Within WC, AlLuSc$_2$O$_6$ [P-6m2] (P = 3 GPa) is found to have a computed lowest direct bandgap of 3.591 eV. Within HSE06@PBE, Al2InGa3N6 [P31m] is found to have a computed lowest direct bandgap of 3.350 eV. HgCd$_2$BeTe$_4$ [Pm] (+1.5% equibiaxial strain in (010)) was studied in PBE0@PBE, where its computed lowest direct bandgap equals 1.801 eV. wurtzite lithium fluoride [P6$_3$mc] (+2% biaxial strain parallel to (11-20), zero out-of-plane strain) was studied in PBE, where its computed lowest direct bandgap equals 7.586 eV. In the lab, unstrained LiF (Fm-3m) shows a band gap of 13.7 eV (single crystal, optical absorption). An isolated sheet of MgAl$_2$H$_8$ (magnesium alanate) (in-plane strain: +1.5%, biaxial) was studied in HSE06, where its computed lowest direct bandgap equals 5.952 eV. AlGa$_2$PAs$_2$ [P3m1] (-0.75% equibiaxial strain in (11-20)) was studied in GW (G0W0@PBE), where its computed lowest direct bandgap equals 1.650 eV. Al$_3$InP$_2$As$_2$ [Pmm2] (same cell size and shape as GaAl$_3$P$_2$As$_2$) was studied in MS2, where its computed lowest direct bandgap equals 1.596 eV. GeBi$_4$Te$_7$ [P-3m1] was studied in GW (G0W0@PBE), where its computed lowest direct bandgap equals 0.616 eV. When it is measured, the band gap is 0.21 eV (electrical resistivity). Within LDA, SiS$_2$ (silicon disulfide) [P3$_1$21] is found to have a computed lowest direct bandgap of 2.267 eV. Ge$_3$Sn$_3$N$_8$ [Pm] was studied in HSE06, where its computed lowest direct bandgap equals 2.256 eV. antifluorite K2Se [Fm-3m] (on the lattice of K2S) was studied in GW (G0W0@PBE), where its computed lowest direct bandgap equals 4.210 eV. Within HSE06@PBE, Li2SiO3 [Cmc21] (-0.8% biaxial strain in the (100) plane) is found to have a computed lowest direct bandgap of 7.747 eV. PI$_3$ (phosphorus triiodide) [R-3] was studied in HSE06, where its computed lowest direct bandgap equals 2.858 eV. Within r2SCAN, tetragonal barium titanate [P4mm] (+0.75% equibiaxial strain in (100)) is found to have a computed lowest direct bandgap of 2.645 eV. When unstrained BaTiO3 (tetragonal, P4mm) is measured, the smallest direct gap is 3.05 eV (single crystal, 298 K, from k^2 extrapolation, optical absorption edge). Within WC, hexagonal diamond silicon is found to have a computed lowest direct bandgap of 0.945 eV. As measured, Si (Fd-3m) has a smallest direct gap of 3.43 eV (0 K, at zone centre). HfSr$_2$GeO$_6$ [Fm-3m] (same cell size and shape as Sr$_2$HfSnO$_6$) was studied in PBE+rVV10L, where its computed lowest direct bandgap equals 3.237 eV. CuCs$_3$O [P6$_3$/mmc] (uniaxial strain ∥ [1-100]: -0.5%) was studied in HSE06, where its computed lowest direct bandgap equals 2.457 eV. Within HSE06@PBE, Bi$_2$LiRbO$_4$ [C2] is found to have a computed lowest direct bandgap of 3.380 eV. GeSc$_2$SeTe$_3$ [Imm2] (P = 0.5 GPa) was studied in HSE06, where its computed lowest direct bandgap equals 0.881 eV. CdZnO2 [P3m1] (at 5 GPa) was studied in HSE06, where its computed lowest direct bandgap equals 1.483 eV. ε-bismuth oxide [Pccn] was studied in PBEsol, where its computed lowest direct bandgap equals 2.251 eV. In the lab, Bi2O3 (β, tetragonal, P-421c) shows a band gap of 2.58 eV. stishovite (SiO2) [P42/mnm] (-1.2% uniaxial strain along [110]) was studied in GW (G0W0@LDA), where its computed lowest direct bandgap equals 8.133 eV. Experiment gives unstrained SiO2 (P42/mnm) an optical gap of 8.75 eV (single crystal, 290 K, optical absorption threshold). Mo$_2$Se$_3$Te [P3m1] (+1.5% equibiaxial strain in (0001)) was studied in HSE06@PBE, where its computed lowest direct bandgap equals 1.514 eV. In experiments on Mo2Se3Te (alloy, P63/mmc), the optical gap is 1.42 eV (1 layer, photoluminescence peak). Ge$_3$Si$_3$N$_8$ [R3] (-3.6% biaxial strain parallel to (0001), zero out-of-plane strain) was studied in HSE06@PBE, where its computed lowest direct bandgap equals 5.160 eV.